DFT results

Q: What does r2SCAN give for the (111) surface plane of Al1 B12 Li1 Mg2 Y2 (space group Pmc21)?
A: The surface energy γ is 2.12 J m-2.

Q: What does r2SCAN give for Ge1 Ru1 (space group Pm-3m)?
A: The V/N is 13.6 Å³ per atom.

Q: What does HSE06 give for CaTiO2 (space group P63/mmc)?
A: The theoretical E_gap is 1.24 eV.

Task: estimate the r2SCAN result for the (100) surface plane of Co1 S2 Zn1 (space group I-42d).
Answer: surface energy γ 0.95 J m-2

Q: What does r2SCAN give for the (001) surface plane of B1 C2 P1 (space group I-42d)?
A: The surface energy γ is 3.00 J m-2.

Task: estimate the r2SCAN result for Ge3 Mn1 O8 (space group Immm).
Answer: incompressibility 253 GPa

Q: What does r2SCAN+rVV10 give for the (10-10) surface plane of Ta2 Ti1 (space group P-3m1)?
A: The surface energy γ is 2.77 J m-2.

In experiments on SnO2 (P42/mnm), the thermal conductivity is 98 W/(m K) (along c, 300 K).
Q: What does r2SCAN give for rutile SnO2 (space group P42/mnm) (temperature: 300, grain: 20)?
A: The κph ∥ c (300 K, BTE, r2SCAN) is 59.88 W m⁻¹ K⁻¹.

Task: estimate the r2SCAN+rVV10 result for Al2 O2 Se1 (space group Cmc21).
Answer: shear modulus G 32 GPa and Young modulus 85 GPa

Task: estimate the Boltzmann equation in PET-MAD, on a structure that the potential relaxed and DFT didn't result for yttrium oxyfluoride (space group P4/nmm) (temperature: 300, grain: 20).
Answer: mean lattice thermal conductivity κL at 300 K (BTE, machine learning potential) 5.97 W m⁻¹ K⁻¹, maximum directional lattice thermal conductivity κ_lat at T = 300 K (BTE with MLIP force constants) 7.02 W m⁻¹ K⁻¹, smallest principal value of the MLIP-based BTE lattice thermal conductivity tensor at 300 K 3.87 W m⁻¹ K⁻¹, max-to-min anisotropy ratio of the phonon thermal conductivity at 300 K from BTE calculations with a machine-learned force field 1.81, isotropic average of κl at 300 K in the absence of isotopic disorder (MLFF-based Boltzmann transport calculation) 5.97 W m⁻¹ K⁻¹ and mean frequency-normalised phonon linewidth at 300 K from MLIP-based Boltzmann transport 5.00 %

Task: estimate the r2SCAN result for Ag4 Ca1 Li2 (space group I4/mmm).
Answer: crystal density 6.01 g/cm3, decomposition energy (negative if stable) 9 meV/atom, cohesive energy 2.60 eV per atom and density of states at the Fermi energy 0.34 per eV per atom

Task: estimate the Boltzmann equation in PET-MAD, on a structure that the potential relaxed and DFT didn't result for Ag2 Hf3 Pb1 S8 (space group P4332) (temperature: 300).
Answer: proportion of lattice thermal conductivity due to interband phonon tunnelling at 300 K (Boltzmann transport, machine-learned interatomic potential) 21.43 %, four-phonon scattering fraction for heat-carrying phonons at 300 K (BTE, MLIP) 9.0 %, phonon mean-free-path at a normalised accumulated thermal conductivity of 0.5 at 300 K (Peierls–Boltzmann equation, ML interatomic potential) 85.0 nm, phonon thermal conductivity along a at 300 K from the BTE with MLIP force constants 1.20 W m⁻¹ K⁻¹, lattice contribution to the thermal conductivity along b at 300 K (Boltzmann transport, ML interatomic potential) 1.20 W m⁻¹ K⁻¹ and lattice thermal conductivity κL in the c direction at 300 K from the phonon BTE with a machine learning interatomic potential 1.20 W m⁻¹ K⁻¹

Experimentally, Mo3Ge (Pm-3n) has a density of 9.7 g/cm³ (cubic).
Q: What does r2SCAN give for A15 Mo3Ge (space group Pm-3n)?
A: The crystal density is 9.96 g/cm3, the decomposition energy (negative if stable) is -85 meV/atom, the cohesive energy is 5.35 eV per atom and the density of states at the Fermi energy is 0.46 per eV per atom.

Q: What does r2SCAN+U give for potassium cuprate(III) (space group Immm)?
A: The crystal density is 3.24 g/cm3 and the decomposition energy (negative if stable) is -36 meV/atom.

Task: estimate the Boltzmann equation in the hybrid HSE06 result for Cs1 Na1 O12 Si4 V2 (space group C2/m) (temperature: 300).
Answer: mean relative phonon linewidth at 300 K (BTE, HSE06) 1.12 % and κC/(κP + κC) at 300 K (phonon BTE, HSE06) 4.95 %

Task: estimate the r2SCAN+U result for In1 O18 V7 (space group R32).
Answer: shear modulus G 23 GPa and Young modulus 58 GPa

Q: What does PBEsol give for Fe1 Ir1 Sb5 Te1 (space group C2/m)?
A: The shear modulus G is 64 GPa and the Young modulus is 159 GPa.

Task: estimate the r2SCAN+rVV10 result for Na1 Pr1 Se3 Sn1 (space group Imm2).
Answer: V/N 27.4 Å³ per atom

Q: What does PBEsol give for La2 Mg1 O6 Si1 (space group R-3)?
A: The crystal density is 6.47 g/cm3 and the decomposition energy (negative if stable) is 10 meV/atom.

Task: estimate the BSE on r2SCAN result for Al3 F12 Mg1 N1 O1 (space group P1).
Answer: oxygen K-edge XANES linear dichroic signal 14.65 Mb and energy of the first O K-edge peak below the conduction band minimum (BSE) 7.5 eV

Task: estimate the r2SCAN's bands fitted to HSE06's (with spin-orbit coupling) result for Cd2 P3 Sb1 Sn2 (space group C2).
Answer: energy gap Eg of the band structure used, at the HSE06+SOC level 0.79 eV

Task: estimate the HSE06 result for Au1 B1 Se2 (space group I-42d).
Answer: theoretical smallest valence-to-conduction band separation at the same k-point 1.63 eV and theoretical Eg^SOC 1.57 eV

Task: estimate the r2SCAN result for the (001) surface plane of As1 Mg2 N3 (space group Cmc21) (remark: may be polar).
Answer: surface energy γ 1.79 J m-2

Q: What does r2SCAN+rVV10 give for InBi2 (space group P-3m1)?
A: The heat of formation is 0.04 eV per atom.